First-principles data

W, hafnium at a substitutional site (Hf_W), substituted fraction x = 1/32
functional: GGA-PBEsol
remark: doubtful: it includes the strain energy of another functional's geometry
substitutional energy: -0.2 eV

InGa2Se2S [Cm], two-dimensional crystal, N = 2 layers
functional: r²SCAN+rVV10
remark: doubtful
electron affinity: 4.0 eV

AlTaO4 [C2/m], (100) surface, 17.4 Å film
functional: GGA-PBEsol
E_surf: 1.6 J m-2

CdZn2S2Se (100) [Imm2], 5.9 Å thick
functional: HSE06@PBE
ionization potential: 6.5 eV

WGeSi, (110)-cut slab, ≈14-Å-thick layer
functional: GGA-PBE
density of states at the Fermi level: 0.618 states/eV per atom

MgCd3HgTe5 [Imm2]
functional: GGA-PBE
volume: 36 Å3/atom

Ge2PbC3 [P3m1], substitutional phosphorus on the lead site (P_Pb), substituted fraction x = 1/4
functional: GGA-PBEsol
density of states N(E) averaged over approximately E_F ± 0.4 eV: 0.204 states/eV per atom

MgZnO2 [P4/mmm]
functional: rigid-ion Morse (force field)
Debye temperature from elastic constants: 695.5 K

GaAlN2 [Cm]
functional: GGA-PBEsol
cell parameter a: 11.55 angstrom
unit cell dimension b: 3.147 angstrom
c-axis lattice parameter: 7.456 angstrom

NiWO4 [P2/c]
functional: LDA
max. atomic spin moment m_s: 1.484 Bohr magnetons
measured: ordered moment 2.25 μB (for Ni, by neutron diffraction, on a single crystal)

MoGeSi [Fdd2]
functional: r²SCAN
density of states N(E) averaged over approximately E_F ± 0.2 eV: 0.237 states/eV per atom

CoNiSi4 [P4/mmm]
functional: MACE-MPA-0 (machine-learned potential)
volume: 13 Å3/atom

BaH2 (010) [Pnma], 10.3 Å thick
functional: PBE0
ionization potential: 4.6 eV

InAl2PAs2 (100) [I-4m2], 8.1 Å thick
functional: LDA
ionization potential: 5.4 eV

BaSrSi4 [P-3m1]
functional: RPBE
density of states N(E) averaged over approximately E_F ± 0.4 eV: 0.270 states/eV per atom

Mg4TeSe3 (11-20) [R3m], 10.8 Å thick
functional: PET-OMAD-S (machine-learned potential)
E_surf: 0.4 J m-2

CuBiSCl2 (100) [Cmcm], 8.0 Å thick
functional: PBEsol+D3
remark: doubtful: it includes the strain energy of another functional's geometry
E_surf: 0.6 J m-2

GeSi9 [P1], neutral vacancy on the silicon sublattice (V_Si) (site 5 of 9), supercell of 30 atoms
functional: GGA-PBEsol
mean outward relaxation of the nearest neighbours around the defect: -0.286 angstrom
largest displacement magnitude among host-lattice atoms: 0.538 angstrom

Sn3SiO8 [P2]
functional: GGA-PBE
remark: doubtful: it includes the strain energy of another functional's geometry
E_f: -1.8 eV per atom

Ge2N2O (110) [Cmc21], 9.8 Å thick
functional: GGA-PBEsol
⟨d_NN⟩: 1.792 angstrom
extent of the slab's atomic coordinates along the surface normal: 8.286 angstrom
minimum nearest-neighbour distance: 1.746 angstrom

In2AlN3 (100) [Cmc21], 5.1 Å thick
functional: SevenNet-l3i5 (machine-learned potential)
E_surf: 1.3 J m-2

Mg3CdF8 [P2/m], neutral F vacancy (site 4 of 4), 24-atom cell
functional: PBE+D3(BJ)
remark: doubtful
net μ_spin per cell: 0.000 Bohr magnetons
max. atomic spin moment m_s: 0.000 Bohr magnetons

Sr2CuO4 [I4/mmm]
functional: GGA-PBE
E_f: -1.8 eV per atom

L10 CoPt (110), 9.4 Å thick
functional: GGA-PBEsol
vacuum work function: 5.2 eV

3C-SiC [F-43m], (110) surface, 4.6 Å film, hydrogen-capped
functional: HSE06@PBE
calculated lowest direct band-gap energy E_dir: 3.861 eV
measured: bulk SiC (3C, F-43m): smallest direct gap 6.0 eV (298 K)

InAlSb2 [P3m1], neutral vacancy on the aluminum sublattice (V_Al), 36-atom supercell, elemental reference states
functional: LDA
remark: doubtful: it includes the strain energy of another functional's geometry
formation energy E_f: 2.4 eV

Ta2Si [I4/mcm]
functional: LDA
density of states N(E) averaged over approximately E_F ± 0.4 eV: 0.604 states/eV per atom

HfTiSiGeO8 [I-4m2]
functional: MACE-MPA-0 (machine-learned potential)
Debye temperature from elastic constants: 526.8 K

corundum-type In2O3 (0001) [R-3c], 4.8 Å thick
functional: GGA-PBE
ionization potential: 5.6 eV
measured: In2O3 (Ia-3): ionisation energy 8.15 eV

AgTaS3 [Cmcm], substitutional phosphorus on the sulfur site (P_S) (4-fold site), 5.56% P substitution
functional: GGA-PBE
cell parameter a: 3.382 angstrom
unit cell dimension b: 14.35 angstrom
c-axis lattice parameter: 7.756 angstrom
mean distance between the dopant and its 4 nearest neighbours: 2.492 angstrom
ΔV_atom/V_atom: -0.390 %

alpha-CsSO2F (010), 9.5 Å thick
functional: GGA-PBEsol
ionization potential: 6.3 eV

chalcopyrite CuAlS2 [I-42d]
functional: HSE06
calculated lowest direct band-gap energy E_dir: 3.001 eV
measured: band gap 3.5 eV (chalcopyrite, direct)